Calculated properties

Within MACE-MPA-0 (machine-learned potential), SrAg$_2$GeS$_2$Se$_2$ (P1) (-3% isotropic strain within the (010) plane) is found to have a volume of 24 Å³/atom. CoNi$_4$ (I4/m) was studied in PET-OMat-S (machine-learned potential), where its volume equals 11 Å³/atom. Within GGA-PBEsol, Nb$_4$Mo$_2$Co$_7$ (R3m) (+1.2% isotropic strain within the (0001) plane) is found to have a volume of 13 Å³/atom. Within r²SCAN, Mg6Ni2Ag (P-3m1) is found to have a volume of 17 Å³/atom. Within GFN1-xTB (tight binding), GaAl$_3$BAs$_5$ (R3m) is found to have a volume of 20 Å³/atom. MgTi$_2$O$_4$ spinel (Fd$\bar{3}$m) was studied in PET-OMAD-S (machine-learned potential), where its volume equals 11 Å³/atom. MgTiFe$_4$ (F$\bar{4}$3m) (under uniaxial strain of -0.5% in the [111] direction) was studied in LDA, where its volume equals 12 Å³/atom. Hf2Sn (I4/mmm) (+1.5% biaxial strain in the (001) plane) was studied in r²SCAN, where its volume equals 22 Å³/atom. HgZnTe$_2$ (P6$_3$mc) was studied in PET-OMat-S (machine-learned potential), where its volume equals 33 Å³/atom. UPd2Sn2 (I4/mmm) was studied in GGA-PBEsol, where its volume equals 21 Å³/atom. In$_2$CaF$_4$ (I4/mmm) was studied in rev-vdW-DF2, where its volume equals 17 Å³/atom. Within r²SCAN, CsK$_2$MnSe$_4$ (I$\bar{4}$2m) is found to have a volume of 37 Å³/atom. Nb$_{10}$Ga$_7$ (P$\bar{3}$1m) was studied in PET-MAD-S 1.6 (machine-learned potential), where its volume equals 17 Å³/atom. Sc$_3$YN$_2$ (P6$_3$/mmc) was studied in GGA-PBEsol, where its volume equals 16 Å³/atom. Within GGA-PBEsol, stannite Cu$_2$CdSnSe$_4$ is found to have a volume of 24 Å³/atom. As measured, it has a volume of 24.26 Å³/atom (diffraction). Within GFN1-xTB (tight binding), Al$_2$PAs (R3m) is found to have a volume of 21 Å³/atom.